Simulation summary

Task: estimate the PBEsol result for Pb$_2$CrO$_4$ (lead chromium oxide) (I4/mmm).
Answer: density of states within about 0.2 eV of the Fermi level 0.398 states/eV per atom, spin polarisation near the Fermi level 97.26 % and largest spin moment on one atom 1.716 μB

Task: estimate the r²SCAN result for Ti$_2$NbAl$_2$ intermetallic (Amm2).
Answer: density of states within about 0.2 eV of the Fermi level 0.802 states/eV per atom, Drude plasma energy (mean over directions) 3.108 eV and resistivity times mean free path, ρλ (mean over directions) 15.19 10⁻¹⁶ Ω m²

Q: What does PBEsol give for In$_3$AlAs$_3$N (R3m)?
A: The density of states within about 0.2 eV of the Fermi level is 0.085 states/eV per atom.

Task: estimate the optPBE-vdW result for MgLaGa$_2$ intermetallic (P4/mmm).
Answer: density of states within about 0.2 eV of the Fermi level 0.513 states/eV per atom, shear modulus (Hill average) 31.80 GPa, Young's modulus (Hill average) 78.50 GPa, elastic constant C11 83.61 GPa, elastic constant C12 16.95 GPa and elastic constant C13 39.62 GPa

Q: What does PBEsol give for ReNi$_8$ intermetallic (I4/mmm)?
A: The density of states within about 0.2 eV of the Fermi level is 1.234 states/eV per atom, the shear modulus (Hill average) is 109.6 GPa, the Young's modulus (Hill average) is 287.2 GPa, the elastic constant C11 is 431.3 GPa, the elastic constant C12 is 117.4 GPa and the elastic constant C13 is 207.1 GPa.

Q: What does r²SCAN give for L12 ZrPt3 (Pm-3m)?
A: The density of states within about 0.2 eV of the Fermi level is 0.158 states/eV per atom and the mean Fermi velocity is 3.885 10⁵ m/s.

Task: estimate the HSEsol result for ReMoB$_2$ (rhenium molybdenum boride) (Amm2) (cell parameters taken from ReCrB$_2$).
Answer: density of states within about 0.2 eV of the Fermi level 0.300 states/eV per atom and mean Fermi velocity 8.636 10⁵ m/s

Experimentally, unstrained FeGe (B35-type hexagonal kagome (CoSn type), P6/mmm) has an ordered moment of 1.5 μB (single crystal, for Fe, neutron scattering).
Q: What does HSE06 give for hexagonal iron germanide (P6/mmm) (-3.6% [1$\bar{1}$00] uniaxial strain, lateral dimensions fixed)?
A: The density of states within about 0.2 eV of the Fermi level is 0.304 states/eV per atom, the spin polarisation near the Fermi level is -7.67 %, the largest spin moment on one atom is 2.864 μB, the energy relative to the unstrained cell is 14.53 meV/atom and the uniaxial stress, positive in tension is -8.708 GPa.

Q: What does r2SCAN+rVV10 give for TiSn$_2$Se$_6$ (titanium tin selenide) (C2/m)?
A: The density of states within about 0.2 eV of the Fermi level is 0.113 states/eV per atom.

Task: estimate the HSE06 result for MoAl$_2$ intermetallic (Pmmn) (cell parameters taken from TiAl$_2$).
Answer: density of states within about 0.2 eV of the Fermi level 0.488 states/eV per atom

Task: estimate the rVV10 result for PbCd$_2$SeTe$_2$ (P3m1) (cell parameters taken from PbGe$_2$SeTe$_2$).
Answer: density of states within about 0.2 eV of the Fermi level 0.196 states/eV per atom

Task: estimate the PBEsol+SOC result for L21 CrFe$_2$Ga (remark: doubtful: the run may have ended in a false, metastable or unconverged electronic or spin state).
Answer: density of states within about 0.2 eV of the Fermi level 1.748 states/eV per atom, largest spin moment on one atom 0.311 μB and largest orbital moment on one atom, in size 0.007 μB

Task: estimate the r²SCAN result for Hf2CrAuC (P4/mmm) (at 4 GPa).
Answer: density of states within about 0.2 eV of the Fermi level 0.558 states/eV per atom

Task: estimate the PBEsol result for Ti2ZnGe (I4/mmm).
Answer: density of states within about 0.2 eV of the Fermi level 0.696 states/eV per atom, mean Fermi velocity 3.433 10⁵ m/s, shear modulus (Hill average) 70.87 GPa, Young's modulus (Hill average) 180.5 GPa, elastic constant C11 189.8 GPa and elastic constant C12 101.0 GPa

Q: What does MS-B86bl give for Ti$_2$WNi intermetallic (Fm$\bar{3}$m)?
A: The density of states within about 0.2 eV of the Fermi level is 0.462 states/eV per atom and the mean Fermi velocity is 3.116 10⁵ m/s.

Q: What does r²SCAN give for Ni$_2$Cu$_2$Al intermetallic (I4/mmm) (+2% biaxial strain parallel to (001), zero out-of-plane strain)?
A: The density of states within about 0.2 eV of the Fermi level is 0.440 states/eV per atom, the energy relative to the unstrained cell is 10.09 meV/atom and the mean in-plane stress, positive in tension is 6.764 GPa.